DFT results

monoclinic TiCaP₂O₈ in #12 (+2.4% biaxial strain parallel to (100)) was studied in HSE, where its calculated energy gap equals 4.03 eV.
Na2Ba2UO2S4 in P-1 was studied in HSE, where its calculated energy gap equals 2.59 eV.
Within HSE, orthorhombic Cu₂GeS₃ in #44 (remark: doubtful) is found to have a calculated energy gap of 0.70 eV. When Cu2GeS3 (Cc) is measured, the band gap is 1.59 eV (exciton photoluminescence).
Within HSE, orthorhombic BS in #42 (cell parameters taken from BSe) is found to have a calculated energy gap of 2.50 eV. Experimentally, unstrained BS (rhombohedral layered r-BS, R-3m) has a band gap of 3.1 eV (powder, 300 K, UV-visible absorption spectroscopy).
Mn4Co3Ni in I4/mmm was studied in HSE, where its calculated energy gap equals 0.00 eV.
Within r²SCAN, tetragonal Sn₃Au₄Sb in #139 is found to have a calculated energy gap of 0.00 eV.
rhombohedral Ag₆AsPS₆ in #146 (pressure: 1.5 GPa) was studied in r²SCAN, where its calculated energy gap equals 1.27 eV.
Within HSE, RhRu5 in Cmmm is found to have a calculated energy gap of 0.00 eV.
Within HSEsol, tetragonal Cu₂PtFe in #119 is found to have a calculated energy gap of 0.00 eV.
Within HSE, Ba4Mg3Al in P4/mmm is found to have a calculated energy gap of 0.00 eV.
triclinic C₃S₈ in #2 (pressure: 1 GPa) was studied in HISS, where its calculated energy gap equals 2.40 eV.
monoclinic HgCd₃Se₄ in #6 (-3.6% biaxial strain parallel to (100)) was studied in PBE0, where its calculated energy gap equals 1.67 eV.
PbCd2ZnSe4 in P1 was studied in r²SCAN, where its calculated energy gap equals 1.26 eV.
Lu2S3 in Pnma was studied in HSE06+D3(BJ), where its calculated energy gap equals 1.45 eV. As measured, Lu2S3 (R-3c) has a band gap of 3.2 eV.
GaBN2 in P-6m2 (at 2 GPa) was studied in DFT-LDA (remark: doubtful: it relaxed to a cell whose proportions differ from the given one's by over 8%), where its calculated energy gap equals 0.95 eV.
Within r²SCAN, monoclinic PdCo₄Fe₃ in #6 (+1.5% biaxial strain parallel to (001)) is found to have a calculated energy gap of 0.00 eV.